Calculations on the (10-1) surface of Pd2ZnSi (space group P21) with DFT-r2SCAN yield a surface energy of 1.22 J/m².
With r²SCAN+rVV10, we obtain for In25Se24 (space group C2/m) a formation energy per atom of -0.61 eV per atom.
Calculations on Bi (space group C2/m) with r²SCAN+rVV10 yield a total magnetic moment per atom of 0.00 μB per atom.
Calculations on YZnAsO (space group P63mc) with DFT-HSE06 yield a calculated smallest direct band-gap energy Eg,dir of 1.96 eV and a calculated E_gap with SO coupling of 1.86 eV. Experiment gives YZnAsO (P4/nmm) a band gap of 1.9 eV (optical).
With DFT-HSE06, we obtain for Hf3SnO2(AsO4)4 (space group Cm) a calculated E_gap of 5.07 eV.
With DFT-r2SCAN, we obtain for Ta4FeSi (space group P4/mcc) a shear modulus of 124 GPa and a modulus of elasticity of 314 GPa.
With r²SCAN+rVV10, we obtain for Na3Li(C2O4)2 (space group P-1) a bulk elastic modulus of 46 GPa.
Calculations on mercury(II) molybdate (HgMoO4) (space group I41/a) with r²SCAN+U yield a calculated density of 7.68 g/cm3 and a decomposition energy ΔEd (compound minus competing phases) of 37 meV/atom.
Calculations on K3NaMg6Sn2O12 (space group C2/m) with r²SCAN+rVV10 yield a total magnetic moment per atom of 0.00 μB per atom.
With DFT-PBEsol, we obtain for Lu4Sc11O21 (010) (space group P-1) a work function of 1.57 eV.
With DFT-r2SCAN, we obtain for Ra2BaLaPd4 (space group Pmm2) an average volume per atom of 31.0 Å^3/atom.
Calculations on Li2V7Si4S16 (space group Pm) with r²SCAN+rVV10 yield a shear modulus of 40 GPa and a modulus of elasticity of 100 GPa.
With r²SCAN+rVV10, we obtain for K2Au (space group P63/mmc) a total magnetic moment per atom of 0.00 μB per atom.
With r²SCAN+rVV10, we obtain for La4ZnSb2 (space group I-42d) a total magnetic moment per atom of 0.00 μB per atom.
Calculations on K2SrNi4Ge4 (space group I4/mmm) with DFT-HSE06 yield a calculated E_gap of 0.00 eV.
With r²SCAN+rVV10, we obtain for Mg9Te2Se5S2 (space group Pmn21) a formation energy per atom of -1.38 eV per atom.
Calculations on Ca3LaAs3 (space group R3c) with r²SCAN+rVV10 yield a total magnetic moment per atom of 0.00 μB per atom.
Calculations on HfRuTe (space group F-43m) with r²SCAN+rVV10 yield a shear modulus of 68 GPa and a modulus of elasticity of 180 GPa.
Calculations on Mn2FeNiGe2 (space group P21/m) with DFT-r2SCAN yield a calculated density of 7.67 g/cm3, a decomposition energy ΔEd (compound minus competing phases) of 21 meV/atom, a cohesive energy per atom of 4.15 eV per atom and an electronic DOS g(EF) of 0.40 per eV per atom.
With an optimally tuned hybrid with spin-orbit coupling, we obtain for HgAl2S4 (space group Pc) a calculated E_gap of 3.94 eV.
Calculations on Pr2NiZn (space group P21/m) with DFT-r2SCAN yield a formation energy per atom of -0.26 eV per atom.
Calculations on Ga2Al2Si11C11O6 (space group P3m1) with DFT-HSE06 yield a calculated smallest direct band-gap energy Eg,dir of 2.79 eV and a calculated E_gap with SO coupling of 2.42 eV.
With r²SCAN+rVV10, we obtain for Cs4Na3CaSbTe3 (space group P21/m) a formation energy per atom of -1.16 eV per atom.
Calculations on KZn7Pd7NbF48 (space group P1) with r²SCAN0 yield an average volume per atom of 12.5 Å^3/atom.
With DFT-r2SCAN, we obtain for Ca5Pt2ICl (space group I4/mcm) an average volume per atom of 28.4 Å^3/atom.
With DFT-r2SCAN, we obtain for TbNi2Ge2 (space group I4/mmm) an average volume per atom of 15.9 Å^3/atom.
With DFT-r2SCAN, we obtain for CoNi2 (space group R-3m) a calculated density of 9.21 g/cm3, a decomposition energy ΔEd (compound minus competing phases) of 27 meV/atom, a cohesive energy per atom of 4.67 eV per atom and an electronic DOS g(EF) of 0.93 per eV per atom.
Calculations on ThAu2Si2 (112) (space group I4/mmm) (sites: 2) with RPA, on RPBE's structures yield a RPA adsorption energy of CO of -0.60 eV.
With DFT-r2SCAN, we obtain for K2TiO2(O2) (space group C2/c) a formation energy per atom of -2.27 eV per atom.
With DFT-r2SCAN, we obtain for KBaHfWO5N (space group Imm2) a bulk elastic modulus of 140 GPa.
Calculations on AgCd8 (100) (space group I4/mmm) with DFT-r2SCAN yield a surface energy of 0.52 J/m².
With DFT-r2SCAN, we obtain for YPd5Hg2 (space group I4/mmm) (face: (0 0 1)) a surface energy weighted by Wulff facet area fractions of 1.11 J/m², a Wulff area fraction of the main facet family of 40 %, a flatness of the Wulff construction of 1.12, an elongation ratio of the Wulff shape of 1, a sphericity of the equilibrium crystal shape of 0.94 and a formation energy E_f of 5 nm NPs of -0.368 eV per atom.